Computed values

Q: What does optB88-vdW give for CClN [I4mm, no. 107] (at 4 GPa)?
A: The wavenumber of the lowest-lying optical phonon at the Brillouin zone centre (negative if imaginary) is 206.3 cm⁻¹.

Q: What does r2SCAN meta-GGA give for SrRuTeO6 [P-31c, no. 163]?
A: The cell volume per atom is 14.2 A^3/atom.

Task: estimate the DFT (PBEsol) result for AuPb [P2_1/m, no. 11] (keeping the AuSn lattice).
Answer: mean density of states in a window of roughly ±0.2 eV centred on E_F 0.367 states/eV per atom and average Fermi velocity 9.635 10⁵ m/s

Q: What does DFT (PBEsol) give for Fe2InSi [P4/mmm, no. 123]?
A: The wavenumber of the lowest-lying optical phonon at the Brillouin zone centre (negative if imaginary) is 125.0 cm⁻¹.

Task: estimate the vdW-DF-cx result for MgGa [C2/m, no. 12] (uniaxial strain ∥ [001]: +0.8%).
Answer: mean density of states in a window of roughly ±0.2 eV centred on E_F 0.383 states/eV per atom and average Fermi velocity 10.51 10⁵ m/s

Task: estimate the HSE06 hybrid DFT result for paratellurite (TeO2).
Answer: cell volume per atom 15.2 A^3/atom
In the lab, TeO2 (P41212) shows a volume of 14.70 Å³/atom (diffraction).

Q: What does HSE06 hybrid DFT give for AgCdSeF [P4/nmm, no. 129]?
A: The computed energy band gap is 0.00 eV.

Task: estimate the r2SCAN meta-GGA result for RuPt2NiAl4 [Cmmm] (-2% biaxial strain in the (010) plane).
Answer: longest Ru bond length in the first coordination shell 3.081 Å and lattice strain perpendicular to the (010) planes 2.623 %

Task: estimate the DFT (PBEsol) result for V3FeAl2C2 [P3m1, no. 156].
Answer: cell volume per atom 11.5 A^3/atom

Task: estimate the SevenNet-0+D3(BJ) (machine-learned potential) result for In3PAs2 [I-4m2, no. 119] (remark: without LO-TO splitting).
Answer: top zone-centre optical mode 302 cm⁻¹

Q: What does AM05 give for B2 CaO (at 4 GPa)?
A: The electron band mass is 0.57 m0.
In the lab, CaO (phase not stated) at ambient pressure shows an electron mass of 0.68 m_e (700 to 800 K, polaron, Hall mobility).

Task: estimate the SevenNet-0+D3(BJ) (machine-learned potential) result for GaAl3P4 [Pmm2, no. 25] ((100)-plane biaxial strain: -0.75%).
Answer: E_strained − E_unstrained 0.950 meV/atom and avg. in-plane stress (+ = tension) -1.026 GPa

Task: estimate the r²SCAN+rVV10 result for Hf3W2Se9Te [P3m1, no. 156].
Answer: mean density of states in a window of roughly ±0.4 eV centred on E_F 0.266 states/eV per atom

Q: What does r2SCAN meta-GGA give for CdHgSSe [P3m1, no. 156]?
A: The wavenumber of the lowest-lying optical phonon at the Brillouin zone centre (negative if imaginary) is 24.65 cm⁻¹.

Task: estimate the optB88-vdW result for Cs2CrBr6 [Fm-3m].
Answer: cell volume per atom 31.4 A^3/atom

Task: estimate the WC result for NbRu2Al3 [P4/mmm, no. 123].
Answer: mean density of states in a window of roughly ±0.2 eV centred on E_F 0.741 states/eV per atom

Q: What does HSE06 hybrid DFT give for MgSnS2 [P4/nmm, no. 129]?
A: The R(589 nm) is 35.79 %, the index of refraction n for 589 nm light is 3.947, the index of refraction n for 193 nm light is 2.307 and the optical constant k at λ = 193 nm is 1.742.

Q: What does PET-MAD-S 1.6 (machine-learned potential) give for Hg4Cd2SeTe5 [Cm, no. 8] (remark: without LO-TO splitting)?
A: The top zone-centre optical mode is 158 cm⁻¹.

Task: estimate the r2SCAN meta-GGA result for Sn3Pb3C4Ge2 [Pmm2, no. 25].
Answer: cell volume per atom 21.3 A^3/atom

Task: estimate the RPA@r²SCAN result for GaGeBi2 [Fm-3m, no. 225].
Answer: ΔE_f 0.27 eV/atom

Q: What does PET-OMAD-S (machine-learned potential) give for BeCd3S2Se2 [R3m, no. 160] (remark: without LO-TO splitting)?
A: The top zone-centre optical mode is 539 cm⁻¹.

Task: estimate the DFT (PBEsol) result for Co2Pd2Cu3 [Imm2, no. 44].
Answer: cell volume per atom 12.1 A^3/atom

Task: estimate the DFT-LDA result for C6H7N3OS [P2_1/c, no. 14] (at 3 GPa).
Answer: cell volume per atom 8.4 A^3/atom
When C6H7N3OS (P21/c) at ambient pressure is measured, the volume is 9.96 Å³/atom (294 K, diffraction).

Q: What does r²SCAN+rVV10 give for SrAg3Al2 [P6/mmm, no. 191] (uniaxial strain ∥ [0001]: -1.5%) (remark: doubtful)?
A: The E_strained − E_unstrained is 1.871 meV/atom.

Q: What does SevenNet-0 (machine-learned potential) give for Si4CSn3 [R3m, no. 160] (at 2 GPa)?
A: The cell volume per atom is 22.1 A^3/atom.

Task: estimate the DFT (PBEsol) result for HgCd6S3Se4 [R3m].
Answer: cell volume per atom 21.3 A^3/atom

Task: estimate the PET-OMat-S (machine-learned potential) result for Hf3CdC [Cmcm, no. 63].
Answer: wavenumber of the lowest-lying optical phonon at the Brillouin zone centre (negative if imaginary) 70.71 cm⁻¹

Task: estimate the r2SCAN meta-GGA result for IrSbP [P21/c] (+1.6% biaxial strain in the (001) plane).
Answer: computed energy band gap 1.06 eV

Q: What does HSE06+D3(BJ) give for C18H12N2Se2 [P-1, no. 2]?
A: The mean density of states in a window of roughly ±0.4 eV centred on E_F is 0.052 states/eV per atom.

Task: estimate the DFT (PBEsol) result for MnGaGe [P4/nmm, no. 129] ((001)-plane biaxial strain: +2%).
Answer: lattice strain perpendicular to the (001) planes -1.173 %

Task: estimate the MACE-MPA-0 (machine-learned potential) result for YV2Ru3 [P4/mmm, no. 123].
Answer: compression modulus 172 GPa

Task: estimate the DFT (PBEsol) result for Zr6GeBi2 [P-62m, no. 189] (ordered, space group P-62m, 50% unlike pairs).
Answer: mean density of states in a window of roughly ±0.4 eV centred on E_F 0.679 states/eV per atom